formula & symmetry & case & lab value & functional & remark & calculated VBM–CBM gap [eV] \\
\hline
AgReO4 & I41/a & (001) surface, 14.5 Å film & - & HSEsol & - & 3.87 \\
monoclinic Ga2S3 & Cc & - & band gap = 2.8 eV & HSE06@PBE & - & 2.71 \\
AuCd & P-6m2 & - & - & PBEsol & - & 0.00 \\
InGaS$_{2}$ & P3m1 & freestanding sheet, 4-layer stack & - & HSE06 & - & 1.84 \\
Al$_{5}$P$_{3}$As$_{2}$ & R3m & - & - & HSE06 & - & 2.07 \\
Pd & - & (10-10)-cut slab, thickness ≈ 14 Å, Rh substituted for the outermost Pd & - & PBE & - & 0.00 \\
Al$_{5}$N$_{2}$P$_{2}$As & R3m & (11-20)-oriented surface, thickness t = 7.1 Å & - & r²SCAN & - & 1.67 \\
Sb$_{2}$SeTe$_{2}$ & R3m & freestanding sheet, 1 ML & bulk Sb2SeTe2 (alloy, R-3m): band gap = 0.42 eV (98 K, FTIR) & HSE03 & - & 1.05 \\
ZnSiAsSb & R3m & (11-20)-oriented surface, thickness t = 6.1 Å & - & PBE & - & 0.00 \\
W$_{2}$S$_{3}$Se & Pmc2$_{1}$ & freestanding sheet, 1 ML & - & optB88-vdW & - & 1.85 \\
Sn2SeTe & C2/m & (100) surface, 21.3 Å film & - & HSE06 & doubtful: the step to a band edge, which was taken from another method's bands, may not hold here & 0.00 \\
δ-HfN & - & (110)-oriented surface, thickness t = 6.4 Å & bulk HfN (Fm-3m): band gap = 0 eV (a metal, no gap) & PBEsol & - & 0.00 \\
Cd$_{8}$Zn$_{4}$Se$_{3}$S$_{5}$Te$_{4}$ & P1 & - & - & HSE06@PBE & - & 1.52 \\
AuCd-type MoPt & - & (001)-oriented surface, thickness t = 19.7 Å & - & PBE & - & 0.00 \\
Al$_{2}$Cu & Pmmm & (110)-oriented surface, thickness t = 8.7 Å & bulk Al2Cu (Al2Cu type, I4/mcm): band gap = 0 eV (a metal, no gap) & PBE+D3(BJ) & - & 0.00 \\
ZrTi$_{2}$Ta$_{2}$N$_{5}$ & Immm & - & - & AM05 & - & 0.00 \\